{"compound": "C7H5As", "space_group": "Pc", "method": "r2SCAN+rVV10", "electron effective mass [m_e]": 1.85}
{"compound": "D03 Fe3Ge", "system": "under biaxial strain of +2% in the (110) plane", "method": "HLE17", "density of states within about 0.2 eV of the Fermi energy [states/eV per atom]": 0.709, "average Fermi velocity [10⁵ m/s]": 3.595, "spin polarization near the Fermi level [%]": -53.92, "largest local spin magnetic moment μ_spin [μ_B]": 2.655, "expt.": "unstrained Fe3Ge (Pm-3m): ordered moment 2.2 μB (for Fe, magnetization and Mossbauer spectroscopy)"}
{"compound": "Mn6CAs2", "space_group": "P-31m", "system": "at 10 gigapascals", "method": "PBEsol", "c13 [GPa]": 191.9, "c33 [GPa]": 437.1, "c44 [GPa]": 32.35, "largest local spin magnetic moment μ_spin [μ_B]": 0.157, "νH": 0.393, "isotropic aggregate VP [km s⁻¹]": 6.443}
{"compound": "SnZnSSe", "space_group": "P3m1", "method": "HSE06", "electron effective mass [m_e]": 0.54}
{"compound": "GeSiO4", "space_group": "Cmmm", "method": "HSE06", "formation energy [eV per atom]": -2.2}
{"compound": "FeSb2O6", "space_group": "P-31m", "system": "P-31m chemical order, 67% hetero-pairs", "method": "LDA", "density of states within about 0.4 eV of the Fermi energy [states/eV per atom]": 0.426, "spin polarization near the Fermi level [%]": -95.95, "largest local spin magnetic moment μ_spin [μ_B]": 3.640}
{"compound": "infinite-layer SrCuO2", "space_group": "P4/mmm", "method": "LAK", "formation energy [eV per atom]": -2.0}
{"compound": "PtCoCu2Al6", "space_group": "P3m1", "method": "EAM (force field)", "lowest zone-center optical phonon frequency (negative if imaginary) [1/cm]": 42.05}
{"compound": "LiCrSe2", "space_group": "R-3m", "method": "WC", "net spin moment [μ_B/atom]": 0.8}
{"compound": "IrRuZnGa", "space_group": "F-43m", "system": "-1% biaxial strain in the (110) plane", "method": "CHGNet 0.3.0 (machine-learned potential)", "total energy per atom referenced to zero strain [meV atom⁻¹]": 1.637, "direction-averaged in-plane stress σip (positive for tension) [GPa]": -1.927}
{"compound": "Na2BrI", "space_group": "R-3m", "method": "r2SCAN", "average volume per atom [Å³ per atom]": 30}
{"compound": "Hf2NbSb", "space_group": "P4/mmm", "method": "r2SCAN", "average volume per atom [Å³ per atom]": 21}
{"compound": "Hg2Mn2STe3", "space_group": "Pmmm", "method": "r2SCAN", "formation energy [eV per atom]": -0.3}
{"compound": "Cu2HgSiSeS2Te", "space_group": "Cm", "system": "+1% uniaxial strain parallel to [001]", "method": "revM11", "calculated energy gap [eV]": 5.7}
{"compound": "K2BaMnV2O8", "space_group": "P-3m1", "system": "+2% biaxial strain in the (11-20) plane, other dimensions held", "method": "r2SCAN", "largest local spin magnetic moment μ_spin [μ_B]": 4.486, "total energy per atom referenced to zero strain [meV atom⁻¹]": 5.524, "direction-averaged in-plane stress σip (positive for tension) [GPa]": 3.082}
{"compound": "ZnWN2", "space_group": "P63mc", "method": "r2SCAN", "average volume per atom [Å³ per atom]": 11}
{"compound": "V2ZrTaW4Si4", "space_group": "Amm2", "method": "PET-MAD-S 1.6 (machine-learned potential)", "average volume per atom [Å³ per atom]": 15}
{"compound": "Nb4ZnC2As", "space_group": "P-6m2", "system": "under biaxial strain of +0.75% in the (0001) plane", "method": "MACE-MPA-0 (machine-learned potential)", "total energy per atom referenced to zero strain [meV atom⁻¹]": 1.255, "direction-averaged in-plane stress σip (positive for tension) [GPa]": 1.801}
{"compound": "MnAu3Mg", "space_group": "P21/m", "system": "fixed MnAu3Al cell", "method": "r2SCAN", "mean nearest-neighbor separation [angstrom]": 2.731, "mean Mg-site bond distance (CN = 12) [angstrom]": 2.875}
{"compound": "MgTiO3", "space_group": "R-3", "system": "R-3 chemical order, 62% hetero-pairs", "method": "rigid-ion Morse (force field)", "energy difference ΔE with respect to the R-3 arrangement having 25% dissimilar-atom pairs [meV atom⁻¹]": 104.6}
{"compound": "Ca3YPt4", "space_group": "I4/mmm", "system": "-0.75% uniaxial strain along [001]", "method": "HSE06", "average volume per atom [Å³ per atom]": 21}
{"compound": "KBa2O6Cl", "space_group": "R-3m", "method": "HSE06+BSE", "EB of the lowest-lying direct exciton [eV]": 1.463}
{"compound": "Sn5Pb4Si3", "space_group": "P3m1", "method": "PBEsol", "average volume per atom [Å³ per atom]": 32}
{"compound": "CsSrSb", "space_group": "P63/mmc", "method": "LDA", "remark": "without LO-TO splitting", "highest Γ-point phonon frequency [1/cm]": 116}